| crystal | symmetry | system | theory | remark | result | experimental value |
|---|---|---|---|---|---|---|
| InGaAl₂O₆ | R3, rhombohedral | -2.4% equibiaxial strain in (0001) | MACE-MPA-0 (machine-learned potential) | - | volume per atom 10 Å³/atom | - |
| Sr2OSe | R-3m | on the lattice of Sr2OTe | DFT-PBE | - | effective mass of electrons 0.27 m_e | - |
| MoTiTe₄ | P4/mmm, tetragonal | +1.5% biaxial strain parallel to (001), zero out-of-plane strain | vdW-DF-cx | - | magnetic moment 0.4 μB per atom | - |
| Ag₂CuSn | Pmm2, orthorhombic | - | DFT-PBE | - | lattice parameter along the a axis 4.718 Å; unit-cell edge length b 5.987 Å; length of lattice vector c 5.074 Å; D_calc 9.222 g/cm³; average nearest-neighbor distance 2.876 Å | - |
| ZrSiS | P4/nmm, tetragonal | - | PW91 | doubtful: it includes the strain energy of another functional's geometry | enthalpy of formation -1.2 eV atom⁻¹ | - |
| CCTO (CaCu₃Ti₄O₁₂) | - | +1.5% biaxial strain parallel to (001), zero out-of-plane strain | DFT-PBE | - | magnetic moment 0.1 μB per atom | - |
| trigonal Mg₃Sb₂ | - | - | PET-OMat-S (machine-learned potential) | - | VRH shear modulus G 14.48 GPa; Hill-averaged Young's modulus 38.99 GPa; c11 68.42 GPa; c12 38.18 GPa; c13 25.01 GPa; c33 67.41 GPa | shear modulus 15.7 GPa (resonant ultrasound spectroscopy), Young's modulus 41 GPa (approximate value) |
| bcc Ni | - | - | DFT-PBEsol | - | density of electronic states g(E) within roughly 0.2 eV on either side of the Fermi level 1.693 states/eV per atom; Fermi velocity averaged over the Fermi surface 2.658 10⁵ m/s; near-EF spin polarization -57.97 %; largest local magnetic moment (spin contribution) 0.541 Bohr magnetons | Ni (fcc, Fm-3m): ordered moment 0.6 μB (for Ni, 0 K, neutron diffraction) |